Simulation summary

SevenNet-0 (machine-learned potential) predicts that Mn2GeSe4 (I-42m) (remark: not the ground state) has a ΔEf of -0.35 eV atom⁻¹.
AM05 gives Ni8PdAuSn2 (No. 2) (remark: doubtful: it includes the strain energy of another functional's geometry) a ΔEf of -0.06 eV atom⁻¹.
DFT-LDA predicts that Y2NbVSe8 (No. 82) has a ΔEf of -0.94 eV atom⁻¹.
LAK predicts that Sr5Sb4O15 (No. 164) (remark: doubtful: it includes the strain energy of another functional's geometry) has a ΔEf of -2.40 eV atom⁻¹.
optB88-vdW gives TiPd2In (Fm-3m) (remark: doubtful: it includes the strain energy of another functional's geometry) a ΔEf of -0.53 eV atom⁻¹.
DFT (PBEsol) gives RhPdBi4 (No. 123) a ΔEf of -0.22 eV atom⁻¹.
optPBE-vdW predicts that BaPt2In (P63/mmc) (remark: doubtful: it includes the strain energy of another functional's geometry) has a ΔEf of -0.69 eV atom⁻¹.
BEEF-vdW gives ZnSnF6 (No. 148) (remark: doubtful: it includes the strain energy of another functional's geometry) a ΔEf of -2.51 eV atom⁻¹.
TM predicts that YAuAgIn (No. 216) (remark: doubtful: it includes the strain energy of another functional's geometry) has a ΔEf of -0.55 eV atom⁻¹.
PET-OMat-S (machine-learned potential) predicts that Rb2SbSnH (No. 11) has a ΔEf of -0.32 eV atom⁻¹.
DFT (PBEsol) gives Zr2Ni4InGa (No. 164) a ΔEf of -0.51 eV atom⁻¹.
PET-OMAD-S (machine-learned potential) gives YVSe4 (No. 88) a ΔEf of -0.93 eV atom⁻¹.
vdW-DF-cx gives PdNi2Al3 (No. 123) (remark: doubtful: it includes the strain energy of another functional's geometry) a ΔEf of -0.73 eV atom⁻¹.
MACE-MPA-0 (machine-learned potential) predicts that Zr4Au4AlGa3 (No. 215) has a ΔEf of -0.47 eV atom⁻¹.
rev-vdW-DF2 gives AgAuCuSn (No. 156) (remark: doubtful: it includes the strain energy of another functional's geometry) a ΔEf of 0.12 eV atom⁻¹.
HSE06 hybrid DFT predicts that NbCo3C4 (No. 221) has a ΔEf of 0.69 eV atom⁻¹.
r2SCAN+SOC predicts that NbW4Mo (C2/m) has a ΔEf of -0.04 eV atom⁻¹.
DFT (PBEsol) gives SrCa2Mg2Ga2 (R-3m) a ΔEf of -0.27 eV atom⁻¹.
r2SCAN+SOC predicts that PtBi2Se (No. 166) (remark: doubtful: it includes the strain energy of another functional's geometry) has a ΔEf of -0.14 eV atom⁻¹.
r2SCAN meta-GGA gives BiSeI (No. 62) a ΔEf of -0.56 eV atom⁻¹. Experiment gives it a formation enthalpy of -102.4 kJ/mol (powder, 298 K, EMF with an ionic-liquid electrolyte).
PET-OMat-S (machine-learned potential) predicts that Fe3Ni3Pd2 (Cmmm) has a ΔEf of -0.04 eV atom⁻¹.
HSE06 hybrid DFT predicts that MgNbCo2 (No. 225) (remark: doubtful: it includes the strain energy of another functional's geometry) has a ΔEf of -0.07 eV atom⁻¹.
AM05 gives Cd2GeAs4 (No. 62) (remark: doubtful: it includes the strain energy of another functional's geometry) a ΔEf of -0.05 eV atom⁻¹.
r2SCAN+D3(BJ) gives CdZn2S2Te (P3m1) a ΔEf of -0.75 eV atom⁻¹.
r2SCAN+SOC predicts that Zr5Mo (No. 123) has a ΔEf of 0.05 eV atom⁻¹.
r2SCAN+D3(BJ) gives Ga7AlTe3Se5 (No. 156) a ΔEf of -0.57 eV atom⁻¹.
r2SCAN meta-GGA gives Mo2Ta3NbAl2C6 (Pm) a ΔEf of -0.30 eV atom⁻¹.
HSE06 hybrid DFT predicts that InGa4Al (No. 12) (remark: doubtful: it includes the strain energy of another functional's geometry) has a ΔEf of 0.09 eV atom⁻¹.
DFT-LDA predicts that Ba2HfS2Se2 (No. 139) (remark: doubtful: it includes the strain energy of another functional's geometry) has a ΔEf of -1.99 eV atom⁻¹.
r2SCAN+D3(BJ) gives Sb2AsSe2 (No. 12) a ΔEf of -0.20 eV atom⁻¹.
r2SCAN meta-GGA predicts that Mg2SnGeO6 (C2/m) has a ΔEf of -2.22 eV atom⁻¹.
SevenNet-0 (machine-learned potential) predicts that Ni5Al (Pmmn) has a ΔEf of -0.29 eV atom⁻¹.